Calculated properties

formula  space group  case  functional  remark  highest zone-center phonon frequency [cm-1]  experiment
Sr4Ag  Pm-3m  -  PET-OMat-S (machine-learned potential)  without LO-TO splitting  139  -
intermetallic WAl$_5$  R32, #155  -  PET-MAD-S 1.6 (machine-learned potential)  without LO-TO splitting  394  -
Sc2SbAsO6  R3m  -  DFT-HSE06  without LO-TO splitting  772  -
Na2TlPS4  I-42m  -  DFT-PBEsol  without LO-TO splitting  525  -
Ra2YMoO6  Fm-3m  +1.5% biaxial strain in the (001) plane, other dimensions held  DFT-PBEsol  without LO-TO splitting  720  -
copper(II) oxide  P4$_2$/mmc, #131  -  DFT-HSE06  without LO-TO splitting  513  CuO (monoclinic (tenorite), C2/c): highest zone-centre phonon = 625 cm⁻¹ (powder, 300 K, Raman spectroscopy)
RhSbSe  P2$_1$3, #198  at 10 GPa  DFT-HSE06  without LO-TO splitting  286  -
FrNa2AsO4  I-42m  -  DFT-PBEsol  without LO-TO splitting  762  -
In$_5$AlP$_4$Sb$_2$  P3m1, #156  -1.5% uniaxial strain along [1-100]  DFT-PBEsol  without LO-TO splitting  406  -
Sb3Al2N5  I-4m2  on the lattice of In3Al2N5  DFT-r2SCAN  without LO-TO splitting  756  -
NiAs-type aluminum arsenide  P6$_3$/mmc, #194  +1% uniaxial strain along [0001]  DFT (LDA)  without LO-TO splitting  379  unstrained AlAs (zinc blende, F-43m): highest zone-centre phonon = 363 cm⁻¹ (Raman)
ZrVNiSi3  Amm2  -  DFT-HSE06  without LO-TO splitting  416  -
intermetallic LaRhGa$_6$  P4/mmm, #123  -  PET-OMAD-S (machine-learned potential)  without LO-TO splitting  248  -
intermetallic La$_3$Ga$_2$  I4/mmm, #139  +1.5% biaxial strain in the (001) plane  HSEsol  without LO-TO splitting  126  -
Ag2CdPbSe2Te2  Fmm2  -  DFT-PBEsol  without LO-TO splitting  168  -
CSi9  I-4  -  DFT-PBEsol  without LO-TO splitting  695  -